Task: estimate the DFT (LDA) result for Fe5Ni3 in C222 (+2% (001) biaxial strain, out-of-plane dimension fixed).
Answer: net magnetization 1.89 Bohr magnetons per atom
Experiment gives unstrained Fe0.625Ni0.375 (alloy) a saturation moment per atom of 1.914 μB (2 K, mean moment, mainly fcc).

Task: estimate the DFT-PBEsol result for MnCoPtPd in Pmm2 (remark: doubtful: it includes the strain energy of another functional's geometry).
Answer: formation energy from the elements -0.11 eV/atom

Task: estimate the optB88-vdW result for AuO2 in Fmmm.
Answer: N(E) within ~0.2 eV of EF 0.793 states/eV per atom and Fermi-surface average of vF 2.421 10⁵ m/s

Task: estimate the PET-OMAD-S+D3(BJ) (machine-learned potential) result for ordered In0.5Ga0.5P0.5As0.5 in P3m1.
Answer: formation energy from the elements -0.20 eV/atom

Task: estimate the DFT-PBEsol result for ordered Cd0.5Zn0.5O in P3m1 (-1.2% (0001) biaxial strain).
Answer: cell volume per atom 13.7 Å^3/atom

Task: estimate the DFT-PBE result for MnHfO3 in R-3.
Answer: largest local magnetic moment (spin contribution) 4.443 μ_B

Q: What does DFT-PBEsol give for LiNbO2 in P-6m2?
A: The formation energy from the elements is -1.96 eV/atom.

Q: What does PBEsol+D3(BJ) give for InP (+1% (001) biaxial strain)?
A: The cell volume per atom is 25.4 Å^3/atom.
Measurements on unstrained InP (F-43m) find a volume of 25.03 Å³/atom (diffraction).

Q: What does DFT-PBEsol give for InGa3Al2N6 in Cm ([100] axis strained uniaxially by -1%)?
A: The hole effective mass (harmonic mean over directions) is 0.589 m_e, the strain energy Es is 0.975 meV atom⁻¹ and the applied uniaxial stress (σ > 0 for tension) is -2.571 GPa.

Task: estimate the revTPSS result for TiNbRu2 in P4/mmm.
Answer: N(E) within ~0.2 eV of EF 0.771 states/eV per atom and Fermi-surface average of vF 3.370 10⁵ m/s

Q: What does WC give for a nanosheet of ordered Sn0.5Ge0.5S2 (uniaxial strain εyy = -1%, y in-plane and ⊥ shortest lattice vector)?
A: The ionization potential (IP) is 6.88 eV.

Task: estimate the DFT-HSE06 result for Cd3SSeTe in P3m1.
Answer: calculated min. direct gap 0.868 eV